Simulation summary

HSE03 gives Cu₂ZnSiSe₄ (copper zinc silicon selenide) [Pmn2₁, no. 31] a calculated maximum gap around the Fermi energy of 1.495 eV and a calculated HOMO-LUMO energy gap ΔE_HL of 1.495 eV. Experiment gives it a band gap of 2.2 eV (wurtz-stannite, indirect, E parallel to c, extrapolated to 0 K). DFT-LDA gives hafnium substituting for scandium (site 1 of 3) in ordered YSc₁.₅In₀.₅N₃ [Pm, no. 6] (1 in 6) a calculated maximum gap around the Fermi energy of 0.269 eV and a calculated HOMO-LUMO energy gap ΔE_HL of 0.000 eV. DD-RSH-CAM gives zinc substituting for indium in Ba₂In₂O₅ (barium indium oxide) [C2/c, no. 15] (1 in 8) (remark: doubtful) a calculated maximum gap around the Fermi energy of 2.915 eV. In the lab, Ba2In2O5 (Ima2) shows an optical gap of 2.94 eV (at an unstated temperature, by diffuse reflectance spectroscopy, on a polycrystal). HSE06 hybrid DFT gives silicon substituting for antimony in SbPS₄ (antimony thiophosphate) [C222₁, no. 20] (1 in 8) a calculated maximum gap around the Fermi energy of 2.040 eV and a calculated HOMO-LUMO energy gap ΔE_HL of 0.000 eV. HSE06 hybrid DFT gives barium substituting for rubidium in RbTlBr₃ [R-3, no. 148] (1 in 6) a calculated maximum gap around the Fermi energy of 1.941 eV and a calculated HOMO-LUMO energy gap ΔE_HL of 0.000 eV. LMBJ gives magnesium substituting for hafnium in 1T-hafnium disulphide (1 in 9) a calculated maximum gap around the Fermi energy of 1.855 eV and a calculated HOMO-LUMO energy gap ΔE_HL of 0.000 eV. Experiment gives undoped HfS2 (P-3m1) a band gap of 1.96 eV (indirect). HSE06 hybrid DFT predicts that ordered Sc₀.₃₇₅In₀.₃₇₅Ga₀.₂₅N [Pm, no. 6] has a calculated maximum gap around the Fermi energy of 2.392 eV and a calculated HOMO-LUMO energy gap ΔE_HL of 2.392 eV. HSE06 hybrid DFT predicts that a neutral S vacancy (site 1 of 4) in GeSb4S7 [P-3m1] (36-atom cell) has a calculated maximum gap around the Fermi energy of 0.907 eV and a calculated HOMO-LUMO energy gap ΔE_HL of 0.907 eV. r2SCAN meta-GGA gives Bi substituting for Sn in SnSi5C6 [Pmm2] (1 in 6) a calculated maximum gap around the Fermi energy of 1.165 eV and a calculated HOMO-LUMO energy gap ΔE_HL of 0.000 eV. DFT (PBEsol) gives Sb substituting for P in K3BP2 [C2/c] (1 in 8) a calculated maximum gap around the Fermi energy of 1.655 eV and a calculated HOMO-LUMO energy gap ΔE_HL of 1.655 eV. HSE06 hybrid DFT predicts that tellurium substituting for chromium in C40 chromium disilicide (8.33% Te) has a calculated maximum gap around the Fermi energy of 0.541 eV and a calculated HOMO-LUMO energy gap ΔE_HL of 0.541 eV. When undoped CrSi2 (P6222) is measured, the band gap is 0.34 eV (300 K, bulk sample). DFT (PBEsol) gives ordered In₀.₂₅Al₀.₇₅P₀.₇₅As₀.₂₅ [Pmm2, no. 25] a calculated maximum gap around the Fermi energy of 1.279 eV and a calculated HOMO-LUMO energy gap ΔE_HL of 1.279 eV. DD-RSH-CAM gives Al2TaNbO8 [Cm] a calculated maximum gap around the Fermi energy of 7.006 eV and a calculated HOMO-LUMO energy gap ΔE_HL of 7.006 eV. optB88-vdW gives a neutral boron vacancy (site 1 of 3) in Al₂B₅N₇ [Cm, no. 8] (42-atom cell) a calculated maximum gap around the Fermi energy of 1.511 eV and a calculated HOMO-LUMO energy gap ΔE_HL of 0.492 eV. WC predicts that a neutral lead self-interstitial in galena (lead sulphide) (32-atom cell) has a calculated maximum gap around the Fermi energy of 0.335 eV and a calculated HOMO-LUMO energy gap ΔE_HL of 0.000 eV. Experimentally, undoped PbS (Fm-3m) has a band gap of 0.39 eV (300 K). r²SCAN50 gives a neutral oxygen vacancy in PbB₂O₃F₂ [P31m, no. 157] (24-atom cell) a calculated maximum gap around the Fermi energy of 7.088 eV and a calculated HOMO-LUMO energy gap ΔE_HL of 7.088 eV. HISS gives a neutral germanium antisite on the tin site in ordered Sn₀.₁₂₅Ge₀.₁₂₅Si₀.₇₅ [P3m1, no. 156] (32-atom cell) a calculated maximum gap around the Fermi energy of 0.846 eV and a calculated HOMO-LUMO energy gap ΔE_HL of 0.846 eV. evGW@r²SCAN gives a neutral tellurium vacancy (site 3 of 3) in ordered Mg₀.₂₅Cd₀.₇₅Se₀.₂₅Te₀.₇₅ [R3m, no. 160] (32-atom cell) a calculated maximum gap around the Fermi energy of 1.506 eV and a calculated HOMO-LUMO energy gap ΔE_HL of 1.506 eV. HSE06 hybrid DFT predicts that V substituting for Si (site 2 of 2) in SiO2 [Ibam] (1 in 12) has a calculated maximum gap around the Fermi energy of 3.005 eV, a calculated HOMO-LUMO energy gap ΔE_HL of 3.005 eV, a M_tot per cell of 1 μ_B and a highest spin moment of any atom of 0.787 μ_B. In the lab, undoped SiO2 (hexagonal, P3121) shows a band gap of 8.9 eV (direct). HSE06 hybrid DFT gives Re substituting for Mg in orthorhombic MgSiN2 [Pna21] (12.5% Re) a calculated maximum gap around the Fermi energy of 2.073 eV, a calculated HOMO-LUMO energy gap ΔE_HL of 1.707 eV and a M_tot per cell of 1 μ_B. When undoped MgSiN2 (Pna21) is measured, the band gap is 5.6 eV (X-ray emission and absorption). HISS gives Te substituting for I in a sheet of AcFI2 (1 in 18) (remark: doubtful: differences from other cells or methods may come from unequal k-meshes, smearings or other settings) a calculated maximum gap around the Fermi energy of 2.469 eV. r2SCAN meta-GGA gives a neutral aluminum vacancy (site 2 of 3) in ordered In₁.₅Al₁.₅N₂P [P1, no. 1] (24-atom cell) a calculated maximum gap around the Fermi energy of 0.232 eV and a calculated HOMO-LUMO energy gap ΔE_HL of 0.232 eV. HSE06 hybrid DFT gives Au substituting for Ge in rutile GeO2 [P42/mnm] (1 in 16) a calculated maximum gap around the Fermi energy of 2.067 eV, a calculated HOMO-LUMO energy gap ΔE_HL of 2.067 eV, a M_tot per cell of 1 μ_B and a highest spin moment of any atom of 0.458 μ_B. In the lab, undoped GeO2 (rutile, P42/mnm) shows a band gap of 4.68 eV (10 K, optical absorption). DFT-LDA gives K₂HgSiTe₄ [I-42m, no. 121] a calculated maximum gap around the Fermi energy of 0.686 eV and a calculated HOMO-LUMO energy gap ΔE_HL of 0.686 eV.